We ran r2SCAN+rVV10 on triclinic AgBSe2 [P-1] and found that its ω_max is 855 cm^-1, its mean vibrational frequency is 234 cm^-1, its Debye temperature from the mean phonon frequency is 448 K, its maximum phonon gap is 219 cm^-1, its E_ZPE is 43.5 meV per atom and its constant-volume specific heat capacity at 298 K is 0.310 J/(g K).
We ran r2SCAN+rVV10 on triclinic C8H10N4NiO6S2 [P-1] and found that its ω_max is 3553 cm^-1, its maximum ωLO(Γ) is 3553 cm^-1, its mean vibrational frequency is 996 cm^-1, its Debye temperature from the mean phonon frequency is 1910 K, its maximum phonon gap is 1251 cm^-1 and its E_ZPE is 185.2 meV per atom.
When LaRh3B2 (P6/mmm) is measured, the Debye temperature is 518 K (hexagonal kagome-layered structure, calorimetric, heat capacity). We ran DFT-r2SCAN on LaRh3B2 [P6/mmm] and found that its ω_max is 614 cm^-1, its mean vibrational frequency is 235 cm^-1, its Debye temperature from the mean phonon frequency is 451 K, its maximum phonon gap is 0 cm^-1, its E_ZPE is 43.7 meV per atom and its constant-volume specific heat capacity at 298 K is 0.279 J/(g K).
We ran r2SCAN+rVV10 on orthorhombic BiO(IO3) [Pca21] and found that its ω_max is 784 cm^-1, its mean vibrational frequency is 304 cm^-1, its Debye temperature from the mean phonon frequency is 584 K, its maximum phonon gap is 100 cm^-1, its E_ZPE is 56.6 meV per atom and its constant-volume specific heat capacity at 298 K is 0.302 J/(g K).
In experiments on CoSe2 (phase not stated), the Debye temperature is 345 K (polycrystal, calorimetric). When marcasite-type CoSe2 is calculated with DFT-r2SCAN, the ω_max is 253 cm^-1, the mean vibrational frequency is 177 cm^-1, the Debye temperature from the mean phonon frequency is 339 K, the maximum phonon gap is 0 cm^-1, the E_ZPE is 32.9 meV per atom and the constant-volume specific heat capacity at 298 K is 0.324 J/(g K).
We ran DFT-r2SCAN on sodalite-type Ca4Al6O12S [I-43m] and found that its ω_max is 915 cm^-1, its maximum ωLO(Γ) is 910 cm^-1, its mean vibrational frequency is 422 cm^-1, its Debye temperature from the mean phonon frequency is 809 K, its maximum phonon gap is 42 cm^-1 and its E_ZPE is 78.4 meV per atom.
When Sr3Ta6Si4O26 [P-62m] is calculated with DFT-r2SCAN, the ω_max is 1200 cm^-1, the maximum ωLO(Γ) is 1199 cm^-1, the mean vibrational frequency is 406 cm^-1, the Debye temperature from the mean phonon frequency is 779 K, the maximum phonon gap is 75 cm^-1 and the E_ZPE is 75.6 meV per atom.
We ran r2SCAN+U+rVV10 on rhombohedral Rb4MnBr6 [R-3c] and found that its ω_max is 173 cm^-1, its maximum ωLO(Γ) is 173 cm^-1, its mean vibrational frequency is 87 cm^-1, its Debye temperature from the mean phonon frequency is 166 K, its maximum phonon gap is 6 cm^-1 and its E_ZPE is 16.1 meV per atom.
When Pr2Sn2O7 pyrochlore is calculated with DFT-r2SCAN, the ω_max is 714 cm^-1, the mean vibrational frequency is 334 cm^-1, the Debye temperature from the mean phonon frequency is 640 K, the maximum phonon gap is 30 cm^-1, the E_ZPE is 62.1 meV per atom and the constant-volume specific heat capacity at 298 K is 0.342 J/(g K).
We ran DFT-r2SCAN on cubic GdRh3C [Pm-3m] (remark: may be too low, without LO-TO splitting) and found that its ω_max is 600 cm^-1.
We ran r2SCAN+rVV10 on monoclinic Ba2GaAsO [P21/m] (remark: may be too low, without LO-TO splitting) and found that its ω_max is 530 cm^-1.
In experiments on CaMn2As2 (P-3m1), the Debye temperature is 297 K (trigonal CaAl2Si2-type, single crystal, calorimetric, heat capacity). We ran DFT-r2SCAN on trigonal CaMn2As2 [P-3m1] and found that its ω_max is 261 cm^-1, its maximum ωLO(Γ) is 261 cm^-1, its mean vibrational frequency is 163 cm^-1, its Debye temperature from the mean phonon frequency is 313 K, its maximum phonon gap is 0 cm^-1 and its E_ZPE is 30.3 meV per atom.
Experimentally, V3Si (Pm-3n) has a Debye temperature of 300 K (A15, from elastic constants, low temperature). When A15 V3Si [Pm-3n] is calculated with DFT-r2SCAN, the ω_max is 359 cm^-1, the mean vibrational frequency is 236 cm^-1, the Debye temperature from the mean phonon frequency is 453 K, the maximum phonon gap is 51 cm^-1, the E_ZPE is 44.0 meV per atom and the constant-volume specific heat capacity at 298 K is 0.492 J/(g K).
We ran r2SCAN+rVV10 on orthorhombic BaSr3S4 [Cmmm] and found that its ω_max is 286 cm^-1, its maximum ωLO(Γ) is 286 cm^-1, its mean vibrational frequency is 154 cm^-1, its Debye temperature from the mean phonon frequency is 296 K, its maximum phonon gap is 0 cm^-1 and its E_ZPE is 28.7 meV per atom.
We ran DFT-r2SCAN on beta-MoGe2 and found that its ω_max is 295 cm^-1, its mean vibrational frequency is 188 cm^-1, its Debye temperature from the mean phonon frequency is 361 K, its maximum phonon gap is 0 cm^-1, its E_ZPE is 35.0 meV per atom and its constant-volume specific heat capacity at 298 K is 0.289 J/(g K).
We ran DFT-r2SCAN on elpasolite Cs2NaInF6 and found that its ω_max is 479 cm^-1, its mean vibrational frequency is 196 cm^-1, its Debye temperature from the mean phonon frequency is 376 K, its maximum phonon gap is 67 cm^-1, its E_ZPE is 36.5 meV per atom and its constant-volume specific heat capacity at 298 K is 0.438 J/(g K).